Simulation summary

Within VASP (mBJ), Ga3InSb4 (ε = −2%) is found to have a coefficient of radiative recombination (B) of 0.545 10⁻¹⁰ cm³/s, a common logarithm of the Auger coefficient for the direct ehh process of -26.87 cm⁶/s and an energy of the lowest X or L valley above the Γ valley of 0.225 eV.
Within r2SCAN, Si: the Si(001) surface with 1 Sb, 1 Si and 3 H added, structure bc8753 is found to have an E − E_initial of -0.45 eV.
A vacancy on the N sublattice in AlBe4LiN4 (P2/m, monoclinic) was studied in the study of a defect in DD-RSH-CAM (on r²SCAN's structures), where its DD-RSH-CAM depth of the anion-vacancy donor level below the CBM equals 1.50 eV, its defect acceptor level above the VBM (DD-RSH-CAM) equals 5.06 eV and its depth of the deepest CTL from the closest band edge (DD-RSH-CAM functional) equals 1.67 eV.
Within r²SCAN+rVV10, Ba3NiSi (P-6m2, hexagonal) is found to have a calculated band-gap energy of 0.0 eV.
The (0001) surface of Cl6Na2Pd (R-3, rhombohedral) was studied in r²SCAN+rVV10, where its semilocal EA equals 6.19 eV and its ionization energy (IE) calculated with a semilocal XC functional equals 8.04 eV.
NbPS (Immm, orthorhombic) (compare: mixture) was studied in LDA, where its V_LDA equals 15.53 Å³/atom and its LDA formation energy equals -0.986 eV per atom. Measurements on NbPS (Immm) find a volume of 16.08 Å³/atom (diffraction).
Within HSE (33% exact exchange) defect energies in mass action, SnSe:Na ([Na] = 10^19.35 cm⁻³, growth temperature 460 °C, anion share 1) (remark: in holes, at the solubility limit) is found to have a log10 of the doping limit in cm⁻³ of 19.48.
Within PBE, the (001) surface of PtPb4 (P4/nbm) is found to have an E_surf of 0.2 J/m².
Within r2SCAN, the (11-20) surface of Li2Pt (P6/mmm, hexagonal) is found to have an electron work function of 3.1 eV.
Sr2Ir5B4 (Fmmm) was studied in r2SCAN, where its V/N equals 14 Å³/atom.
B12HeLa2 (I4/mmm, tetragonal) (treated as non-magnetic) was studied in r2SCAN, where its crystal density equals 4.62 g/cm3, its atomisation energy per atom equals 5.91 eV per atom and its electronic density of states at the Fermi level N(E_F) equals 0.106 per eV per atom.
Cl3K (Pnma, orthorhombic) was studied in r²SCAN+rVV10, where its self-trapped hole (STH) binding energy equals 0.62 eV and its single-particle level of the hole polaron measured from the VBM equals 1.94 eV.
Li2CaO2 (P-3m1) was studied in r2SCAN, where its crystal density equals 2.74 g/cm3, its E_compound − E_competing phases equals 26 meV atom⁻¹ and its atomisation energy per atom equals 4.63 eV per atom.
Within our DFT code (r²SCAN), WSe2:Nb ([Nb] = 10^20 cm⁻³, growth temperature 1100 °C, anion share 0.9) is found to have a log10 p (cm^-3) of 20.00, a log₁₀ of the solute saturation concentration in cm⁻³ of 20.80 and a dopant chemical potential relative to saturation of -0.470 eV.
H in Mo with 100 ppm Ru at 150 °C was studied in our DFT code (LDA), where its E_m equals 0.117 eV, its binding energy of the trap equals 0.133 eV, its log10 of the apparent diffusion coefficient in m²/s equals -8.566 and its log10(K_S,app [mol/(m³ Pa^½)]) equals -4.71.
Within r2SCAN, IrNbSn (P-62m, hexagonal) is found to have a net magnetic moment μ of 0.0 μ_B/atom.